{"formula": "Ba2InBSe5", "sg": "#26", "xc": "HSE", "calculated electronic band gap [eV]": 2.25}
{"formula": "RbScCr2O8", "sg": "#12", "xc": "HSE", "calculated electronic band gap [eV]": 3.80}
{"formula": "Li2SiAs2", "sg": "#19", "case": "start: r²SCAN", "xc": "GW (G₀W₀@r2SCAN)", "calculated electronic band gap [eV]": 2.31}
{"formula": "RbZnScF6", "sg": "#131", "case": "spin polarisation off", "xc": "r²SCAN", "calculated electronic band gap [eV]": 6.84}
{"formula": "ThClF3", "sg": "R-3m", "xc": "HSE", "calculated electronic band gap [eV]": 5.82}
{"formula": "CsPbBiF6", "sg": "#2", "xc": "HSE", "calculated electronic band gap [eV]": 5.77}
{"formula": "InThNSe2", "sg": "#11", "xc": "GW (G₀W₀@r2SCAN)", "calculated electronic band gap [eV]": 1.41}
{"formula": "BeCO3", "sg": "P3121", "xc": "PBE0", "calculated electronic band gap [eV]": 8.90}
{"formula": "YNi3Pt2", "sg": "#191", "xc": "r²SCAN", "calculated electronic band gap [eV]": 0.00}
{"formula": "hexagonal lanthanum hydroxide", "sg": "#176", "xc": "r2SCAN+rVV10", "calculated electronic band gap [eV]": 4.23}
{"formula": "chromium(II) orthosilicate", "sg": "#70", "case": "spin polarisation off", "xc": "r2SCAN+U", "calculated electronic band gap [eV]": 0.00}
{"formula": "Sr2ZnWO6", "sg": "P21/c", "xc": "HSE", "calculated electronic band gap [eV]": 4.60}
{"formula": "Lu2MgSe4", "sg": "#119", "xc": "r2SCAN+rVV10", "calculated electronic band gap [eV]": 1.21}
{"formula": "rhombohedral yttrium oxyfluoride", "experiment": "band gap 7.2 eV (powder)", "xc": "evGW0", "calculated electronic band gap [eV]": 7.73}
{"formula": "cubic BAs", "sg": "F-43m", "case": "start: r²SCAN", "experiment": "band gap 1.82 eV (cubic (zinc blende), single crystal, 300 K, UV-visible absorption)", "xc": "GW (G₀W₀@r2SCAN)", "calculated electronic band gap [eV]": 2.06}
{"formula": "α-PbF2", "sg": "Pnma", "experiment": "PbF2 (phase not stated): band gap 5.8 eV (300 K)", "xc": "r2SCAN+rVV10", "calculated electronic band gap [eV]": 4.64}
{"formula": "Na2ScInBr6", "sg": "#147", "xc": "r2SCAN+rVV10", "calculated electronic band gap [eV]": 2.71}
{"formula": "Mg2MnO3", "sg": "#164", "xc": "r2SCAN+U", "calculated electronic band gap [eV]": 3.08}
{"formula": "magnesium metavanadate", "sg": "#139", "xc": "r2SCAN+U", "calculated electronic band gap [eV]": 3.32}
{"formula": "scandium phosphide", "sg": "#216", "experiment": "ScP (Fm-3m): band gap 1.1 eV", "xc": "HSE", "calculated electronic band gap [eV]": 2.43}
{"formula": "CsAgCl2", "sg": "#63", "experiment": "band gap 4.17 eV (powder, UV-vis absorption)", "xc": "optB86b-vdW", "calculated electronic band gap [eV]": 2.31}
{"formula": "Tl3Zr2Br9", "sg": "#176", "xc": "HSE", "calculated electronic band gap [eV]": 1.47}
{"formula": "CdSbS2Cl", "sg": "#62", "xc": "r²SCAN", "calculated electronic band gap [eV]": 1.97}
{"formula": "elpasolite Cs2KGaF6", "xc": "HSE", "calculated electronic band gap [eV]": 8.50}
{"formula": "Cs2HgGeF6", "sg": "#225", "xc": "HSE", "calculated electronic band gap [eV]": 5.03}
{"formula": "MgBeI4", "sg": "#112", "xc": "HSE", "calculated electronic band gap [eV]": 4.58}
{"formula": "(C3H7N)(C2N2S4)", "sg": "#1", "xc": "r2SCAN+D4", "calculated electronic band gap [eV]": 2.05}
{"formula": "Ce3Y4O12", "sg": "#2", "case": "spin polarisation off", "xc": "r²SCAN", "calculated electronic band gap [eV]": 2.30}
{"formula": "LiSrSb", "sg": "P63/mmc", "xc": "DD-r2SCANH with spin-orbit coupling", "calculated electronic band gap [eV]": 1.51}
{"formula": "CsCrWCl6", "sg": "Cm", "xc": "HSE", "calculated electronic band gap [eV]": 2.71}
{"formula": "cesium aluminum sulfate", "sg": "#164", "xc": "HSE", "calculated electronic band gap [eV]": 7.57}
{"formula": "alpha-GaPO4", "sg": "P3121", "experiment": "band gap 7.1 eV", "xc": "HSE", "calculated electronic band gap [eV]": 6.64}